Computed values

With r2SCAN+rVV10 fit to orders, Monte Carlo, we obtain for MoCrAt6 in R3, no. 146 a Curie temperature from energy mapping of 121 K. Calculations on Cr2TiO4 in Fd-3m (transition: Curie) with r2SCAN+U fit to orders, Monte Carlo yield a Curie temperature from energy mapping of 175 K. With r2SCAN+U fit to orders, Monte Carlo, we obtain for Fe3O2F5 in P-1, no. 2 (transition: Curie) a Curie temperature from energy mapping of 479 K. Calculations on CrSiTe3 in R-3 with r2SCAN+rVV10 fit to orders, Monte Carlo yield a Curie temperature from energy mapping of 66 K. Measurements on it find a Curie temperature of 33.2 K (by neutron diffraction, on a single crystal).